Bi4Co2LaY in #129, periodic 2/2 multilayer; DFT (PBEsol); volume 24.1 Å³/atom
alpha-ThSi2-type CaSi2; r2SCAN meta-GGA; volume 20.5 Å³/atom [experiment: CaSi2 (P-3m1): volume = 22.25 Å³/atom (diffraction)]
Ta2Nb5V5 in P2/m, 1 + 1 superlattice; SOGGA; volume 15.7 Å³/atom
ζ-C3Ta4 in #166; PET-OMat-S (machine-learned potential); volume 12.4 Å³/atom
In3Ga3As2Sb4 in C222, 1 + 1 superlattice; MACE-MPA-0 (machine-learned potential); volume 24.5 Å³/atom
Sc2Cu4Al3Ga3 in P6/mmm, 1 + 1 superlattice; PET-OMAD-S (machine-learned potential); volume 15.3 Å³/atom
Co2CrMoTi4 in #123, periodic 1/1 multilayer; MACE-MPA-0 (machine-learned potential); volume 14.0 Å³/atom
CHfSiZr in #6; DFT (PBEsol); volume 15.2 Å³/atom